[r2SCAN] Hg2GeO4 (Fddd): average volume per atom = 15 Å^3/atom; vs experiment: volume = 14.35 Å³/atom (diffraction)
[r2SCAN+rVV10] monoclinic K2PtI6 (potassium hexaiodoplatinate) (P21/c): average volume per atom = 37 Å^3/atom; vs experiment: K2PtI6 (P4/mnc): volume = 37.90 Å³/atom (diffraction)
[r2SCAN] rhombohedral ordered Ga1.5Al0.5O3 (R3): average volume per atom = 9 Å^3/atom
[PBE] cubic TlSe (thallium monoselenide) (Fm-3m): average volume per atom = 28 Å^3/atom; vs experiment: TlSe (I4/mcm): volume = 28.02 Å³/atom (diffraction)